Within r²SCAN, CaFe4Mn4O24Ra7 (R3m) is found to have a V/N of 13.1 Å³ per atom.

Within r2SCANh, BiGa7Nb8O32 (P1) (nonmagnetic calculation) is found to have a V/N of 12.7 Å³ per atom.

Pd3Se4 (C2/m) was studied in r2SCAN+rVV10, where its V/N equals 19.4 Å³ per atom.

Within r²SCAN, In2La3 (Immm) is found to have a V/N of 32.2 Å³ per atom.

Within r²SCAN, NiS4Y5 (I4/m) is found to have a V/N of 21.5 Å³ per atom.

Within HSE06+D3, O16Pb15Sn (Cm) is found to have a V/N of 18.4 Å³ per atom.

Nb8PtSe20 (C2/m) was studied in r2SCAN+rVV10, where its V/N equals 22.6 Å³ per atom.

As measured, B2BaSe6 (Cmce) has a volume of 24.85 Å³/atom (diffraction). B2BaSe6 (C2/m) was studied in r²SCAN, where its V/N equals 26.5 Å³ per atom.

GaO3Pr (Pnma) was studied in HSE, where its V/N equals 11.7 Å³ per atom.

Au2In3La (C2/m) was studied in r²SCAN, where its V/N equals 24.2 Å³ per atom.

In experiments on B2BeNa2O5 (C2/c), the volume is 10.51 Å³/atom (293 K, diffraction). B2BeNa2O5 (C2/c) was studied in r2SCAN+rVV10, where its V/N equals 10.0 Å³ per atom.

As measured, BaO6Sb2 (P-31m) has a volume of 15.59 Å³/atom (294 K, diffraction). Within r2SCAN+rVV10, BaO6Sb2 (P-31m) is found to have a V/N of 15.6 Å³ per atom.

CrMoF6 (R-3) was studied in r2SCAN+U, where its V/N equals 12.9 Å³ per atom.

In experiments on Ir2Th (Fd-3m), the volume is 18.73 Å³/atom (diffraction). Ir2Th (Fd-3m) was studied in r²SCAN, where its V/N equals 18.8 Å³ per atom.

ordered CuIn0.5Al0.5Se1.5S0.5 (P1) was studied in HSE, where its V/N equals 22.5 Å³ per atom.

Within r²SCAN, Mn16NiRh15Si16 (Cm) is found to have a V/N of 13.8 Å³ per atom.